Computed values

crystal  symmetry  case  measured  functional  remark  result
rhombohedral tin nitride (Sn3N4)  R-3m  -  Sn3N4 (γ, spinel, Fd-3m): band gap = 1.6 eV (direct, approximate)  HSE06  -  calculated band gap 0.99 eV
monoclinic ordered SrMgPdSn1.5Ge0.5  C2  -  -  HISS  -  V/N 24.0 Å³/atom
tetragonal Mo5Lu  P4/mmm  -1% uniaxial strain along [100]  -  PET-OMAD-S (machine-learned potential)  -  V/N 16.5 Å³/atom
cotunnite hafnium oxide  Pnma  -  HfO2 (monoclinic, P21/c): smallest direct gap = 5.61 eV (powder, 300 K, diffuse reflectance)  HSE06  -  calculated direct band gap 5.012 eV
Hf2GaSi3  R-3m  -  -  HSE06  -  calculated band gap 0.00 eV
tetragonal AlHg2CuS4  I-42m  -  -  HSE06  -  density 5.829 g/cm³; average nearest-neighbor distance ⟨d_NN⟩ 2.355 angstrom; unit-cell parameter a 5.597 angstrom; c 11.27 angstrom; mean distance between the copper site and the 4 closest atoms 2.368 angstrom
tetragonal Ta3Ti  P4/mmm  -  -  r²SCAN  -  density 13.77 g/cm³; average nearest-neighbor distance ⟨d_NN⟩ 2.850 angstrom; unit-cell parameter a 4.657 angstrom; c 3.285 angstrom; mean distance between the tantalum site and the 8 closest atoms 2.850 angstrom
rhombohedral RhLiNa2Cl6  R3  +1.6% uniaxial strain along [0001]  -  HSE06  -  calculated direct band gap 3.736 eV
trigonal strontium metatantalate (SrTa2O6)  P-31m  -  SrTa2O6 (phase not stated): band gap = 4.4 eV (powder)  r2SCANh  -  calculated band gap 5.76 eV
hexagonal tricobalt nitride (Co3N)  P-6m2  -  Co3N (P6322): formation enthalpy = 8.5 kJ/mol, or 0.022 eV/atom (298 K)  PBEsol  -  E_form 0.04 eV atom⁻¹
β-ZrSi  Cmcm  -1.2% uniaxial strain along [010]  -  r²SCAN  -  electronic density of states near the Fermi level (within about 0.2 eV) 0.269 states/eV per atom; elastic strain energy 2.552 meV atom⁻¹; σ_uniaxial (tensile > 0) -3.905 GPa
ZnCdHg2S4  I-4  -  -  TASK  -  hole conductivity effective mass (directional harmonic mean) 0.332 mₑ
orthorhombic YSeI  Pmmn  -  -  r2SCAN+D3(BJ)  without LO-TO splitting  top zone-centre optical mode 202 cm⁻¹
cubic AlCuCo2  Fm-3m  on the lattice of Rh2CuAl  -  PBEsol  -  min. optical phonon freq. at Γ (imag. as negative) 129.4 cm⁻¹
trigonal InGeS3  P-31m  -  -  rVV10  -  V/N 23.9 Å³/atom
Y3RuZn2  P4/mmm  -  -  HISS  -  elastic modulus C33 92.33 GPa; elastic modulus C44 54.35 GPa; Poisson's ratio (Voigt–Reuss–Hill average) 0.252; longitudinal wave velocity of the polycrystalline aggregate 4.644 km/s; transverse acoustic velocity v_T in polycrystalline form 2.676 km/s; Debye temperature Θ_D from the average sound velocity 316.2 K